First-principles data

When Co substituting for Fe (Co(Fe)) (site 2 of 3) in NiFe (#5) (x_Co = 8.33%) is calculated with DFT (PBEsol), the lattice constant a is 4.293 angstrom, the unit cell dimension b is 7.488 angstrom, the lattice constant c is 4.293 angstrom, the average nearest-neighbor distance at the 12-coordinate dopant site is 2.471 angstrom and the ΔV_atom/V_atom is -0.299 %.
We ran DFT (PBE) on In2GaPAs2 (#119) and found that its lattice constant a is 4.212 angstrom, its lattice constant c is 17.98 angstrom, its volumetric mass density is 5.000 g/cm³, its nearest-neighbor distance averaged over all atoms is 2.551 angstrom and its average bond length from P to its 4 closest atoms is 2.583 angstrom.
When Nb substituting for Zr in ZrTi2N3 (C2/m) (1 in 5) is calculated with DFT (PBE), the lattice constant a is 5.350 angstrom, the unit cell dimension b is 9.263 angstrom, the lattice constant c is 3.085 angstrom, the average nearest-neighbor distance at the 6-coordinate dopant site is 2.209 angstrom and the ΔV_atom/V_atom is -0.992 %.
When a (100) film of Pt2GeSi (about 7 Å thick (on the ordered crystal's own axes)) is calculated with DFT (LDA), the lattice constant a is 5.669 angstrom, the unit cell dimension b is 5.965 angstrom, the nearest-neighbor distance averaged over all atoms is 2.390 angstrom and the vertical distance between the top and bottom atoms is 5.758 angstrom.
When tantala (#65) is calculated with DFT (PBEsol), the lattice constant a is 3.839 angstrom, the unit cell dimension b is 13.01 angstrom, the lattice constant c is 3.860 angstrom, the volumetric mass density is 7.613 g/cm³, the nearest-neighbor distance averaged over all atoms is 1.933 angstrom and the average bond length from Ta to its 6 closest atoms is 1.988 angstrom. Experimentally, Ta2O5 (phase not stated) has a density of 7.8 g/cm³.
We ran DFT (PBEsol) on S substituting for Te in alpha-GeTe (R3m) (1 in 16) and found that its lattice constant a is 4.135 angstrom, its lattice constant c is 10.44 angstrom, its average nearest-neighbor distance at the 6-coordinate dopant site is 2.878 angstrom and its ΔV_atom/V_atom is -1.113 %.
When P substituting for Se (P(Se)) (site 1 of 3) in ordered GeS0.5Se1.5 (#156) (1/12 substitution) is calculated with PBE+D3(BJ), the lattice constant a is 3.524 angstrom, the lattice constant c is 11.89 angstrom, the average nearest-neighbor distance at the 3-coordinate dopant site is 2.429 angstrom and the ΔV_atom/V_atom is -1.073 %.
When P substituting for O (P(O)) in cesium iodate (#160) (1/27 substitution) is calculated with DFT (r2SCAN), the lattice constant a is 6.743 angstrom, the lattice constant c is 8.238 angstrom, the average distance from the dopant site to its nearest neighbor is 2.364 angstrom and the ΔV_atom/V_atom is 4.018 %.
We ran DFT (PBE) on bcc vanadium and found that its lattice constant a is 2.995 angstrom. When V (Im-3m) is measured, a = 3.03 Å (bcc).
When Hg substituting for Ga (Hg(Ga)) in CrGaS2Br2 (#25) (x_Hg = 16.7%) is calculated with rev-vdW-DF2, the lattice constant a is 3.583 angstrom, the unit cell dimension b is 4.781 angstrom, the lattice constant c is 8.075 angstrom, the average nearest-neighbor distance at the 6-coordinate dopant site is 2.715 angstrom and the ΔV_atom/V_atom is 1.505 %.
When Ni3Au2Ag3Sn4 (P2/m) is calculated with DFT (PBE), the lattice constant a is 6.311 angstrom, the unit cell dimension b is 4.236 angstrom, the lattice constant c is 8.433 angstrom, the volumetric mass density is 10.32 g/cm³, the nearest-neighbor distance averaged over all atoms is 2.674 angstrom and the conventional unit cell angle β is 102.3 deg.
We ran DFT (PBEsol) on TaSi2C2Sn (#44) and found that its lattice constant a is 3.003 angstrom, its unit cell dimension b is 3.050 angstrom and its lattice constant c is 18.99 angstrom.
We ran DFT (LDA) on Co3Cu2 (#71) and found that its lattice constant a is 2.435 angstrom, its unit cell dimension b is 3.513 angstrom, its lattice constant c is 12.12 angstrom, its volumetric mass density is 9.738 g/cm³, its nearest-neighbor distance averaged over all atoms is 2.412 angstrom and its separation of the closest pair of atoms is 2.407 angstrom.
When W substituting for Hf (W(Hf)) (next to 6 Hf, 2 Y and 4 Zr) in YHf2Zr (#25) (x_W = 12.5%) is calculated with DFT (r2SCAN), the lattice constant a is 3.244 angstrom, the unit cell dimension b is 5.146 angstrom, the lattice constant c is 5.769 angstrom, the average nearest-neighbor distance at the 12-coordinate dopant site is 3.203 angstrom and the ΔV_atom/V_atom is -2.309 %.
We ran DFT (PBEsol) on Al substituting for Si (Al(Si)) (site 1 of 3) in ordered Sn0.25Ge0.125Si0.625 (#8) (x_Al = 10%) and found that its lattice constant a is 8.134 angstrom, its unit cell dimension b is 8.178 angstrom, its lattice constant c is 5.735 angstrom, its average nearest-neighbor distance at the 4-coordinate dopant site is 2.493 angstrom and its ΔV_atom/V_atom is 1.253 %.
When Br substituting for Se (Br(Se)) (3-fold site) in Chevrel-phase Mo6TlSe8 (1/16 substitution) is calculated with DFT (PBEsol), the lattice constant a is 9.506 angstrom, the lattice constant c is 12.10 angstrom, the average nearest-neighbor distance at the 3-coordinate dopant site is 2.549 angstrom and the ΔV_atom/V_atom is 0.597 %.
We ran DFT (PBE) on calcite-type indium borate (#167) and found that its lattice constant a is 4.891 angstrom and its lattice constant c is 15.75 angstrom. Experimentally, it has a = 4.823, c = 15.456 Å (calcite type).
We ran DFT (LDA) on Se substituting for P in CdZnPF (P-6m2) (1 in 8) and found that its lattice constant a is 4.038 angstrom, its lattice constant c is 5.089 angstrom, its average nearest-neighbor distance at the 5-coordinate dopant site is 2.531 angstrom and its ΔV_atom/V_atom is 1.487 %.
When Sb substituting for S (Sb(S)) (site 3 of 4) in ZrSnS4 (#156) (x_Sb = 25%) is calculated with PBE+D3(BJ), the lattice constant a is 3.601 angstrom, the lattice constant c is 12.46 angstrom, the average nearest-neighbor distance at the 3-coordinate dopant site is 3.059 angstrom and the ΔV_atom/V_atom is 4.344 %.
When Ga substituting for In (Ga(In)) in ordered Al0.5In0.5 (#166) (1/16 substitution) is calculated with DFT (PBE), the lattice constant a is 3.164 angstrom and the average nearest-neighbor distance at the 12-coordinate dopant site is 3.064 angstrom.
We ran DFT (r2SCAN) on Cu substituting for Co in MnCo (Pm-3m) (1 in 16) and found that its lattice constant a is 2.856 angstrom, its average nearest-neighbor distance at the 8-coordinate dopant site is 2.524 angstrom and its ΔV_atom/V_atom is 1.425 %.
When Ta substituting for Ti in TiNbC2 (R-3m) (1 in 7) is calculated with DFT (r2SCAN), the lattice constant a is 3.126 angstrom, the lattice constant c is 15.31 angstrom, the average nearest-neighbor distance at the 6-coordinate dopant site is 2.206 angstrom and the ΔV_atom/V_atom is 0.692 %.
We ran DFT (r2SCAN) on Se substituting for S (Se(S)) (next to 1 Pt and 2 Sn) in a sheet of SnPt2S6 (1/18 substitution) and found that its lattice constant a is 3.592 angstrom, its unit cell dimension b is 18.57 angstrom, its vertical distance between the top and bottom atoms is 3.000 angstrom, its average nearest-neighbor distance at the 3-coordinate dopant site is 2.621 angstrom and its relative change in area per atom is 0.436 %.
We ran DFT (PBEsol) on Ge substituting for B (Ge(B)) (site 2 of 3) in GaB3As3Sb (#25) (1/12 substitution) and found that its lattice constant a is 3.682 angstrom, its unit cell dimension b is 3.611 angstrom, its lattice constant c is 10.41 angstrom, its average nearest-neighbor distance at the 4-coordinate dopant site is 2.535 angstrom and its ΔV_atom/V_atom is 3.235 %.
When F substituting for O (F(O)) (next to 1 Zr) in ordered PbZr0.5Ti0.5O3 (#99) (1/24 substitution) is calculated with DFT (PBE), the lattice constant a is 4.049 angstrom, the lattice constant c is 8.680 angstrom, the average distance from the dopant site to its nearest neighbor is 2.096 angstrom and the ΔV_atom/V_atom is -1.315 %.
We ran rev-vdW-DF2 on I substituting for Se (I(Se)) (next to 3 Pt) in TaPtSe4 (#164) (1/16 substitution) and found that its lattice constant a is 3.620 angstrom, its lattice constant c is 11.97 angstrom, its average nearest-neighbor distance at the 3-coordinate dopant site is 2.751 angstrom and its ΔV_atom/V_atom is 2.133 %.
When As substituting for Ge (As(Ge)) in zinc-blende Sn0.5Ge0.5 (x_As = 12.5%) is calculated with DFT (PBE), the lattice constant a is 6.237 angstrom, the average nearest-neighbor distance at the 4-coordinate dopant site is 2.755 angstrom and the ΔV_atom/V_atom is 1.537 %.
When platinum digermanide (#58) is calculated with DFT (PBEsol), the lattice constant a is 5.780 angstrom, the unit cell dimension b is 6.205 angstrom, the lattice constant c is 2.919 angstrom, the volumetric mass density is 10.80 g/cm³, the nearest-neighbor distance averaged over all atoms is 2.500 angstrom and the separation of the closest pair of atoms is 2.500 angstrom. In the lab, it shows a = 5.779, b = 6.197, c = 2.914 Å (diffraction, on the paper's own axes).
When Pt2CuAl (#47) (+1% (100) epitaxial strain, {110} in tetragonal indexing) is calculated with DFT (PBE), the lattice constant a is 3.567 angstrom, the unit cell dimension b is 3.949 angstrom and the lattice constant c is 4.038 angstrom.
When Sr6PbSnO2 (P4/mmm) is calculated with DFT (LDA), the lattice constant a is 5.045 angstrom, the lattice constant c is 10.08 angstrom, the volumetric mass density is 5.717 g/cm³, the nearest-neighbor distance averaged over all atoms is 2.729 angstrom and the average bond length from Sr to its 2 closest atoms is 2.522 angstrom.
We ran DFT (PBEsol) on lithium tantalate (#63) and found that its lattice constant a is 6.590 angstrom, its unit cell dimension b is 7.512 angstrom, its lattice constant c is 5.629 angstrom, its volumetric mass density is 5.623 g/cm³, its nearest-neighbor distance averaged over all atoms is 1.901 angstrom and its separation of the closest pair of atoms is 1.795 angstrom. In experiments on LiTaO3 (3m, R3c), the density is 7.45 g/cm³ (single crystal).
We ran PBE+D3(BJ) on As substituting for S (As(S)) (site 3 of 3) in NbWS3Se (#156) (x_As = 8.33%) and found that its lattice constant a is 3.270 angstrom, its lattice constant c is 12.01 angstrom, its average nearest-neighbor distance at the 3-coordinate dopant site is 2.546 angstrom and its ΔV_atom/V_atom is -0.034 %.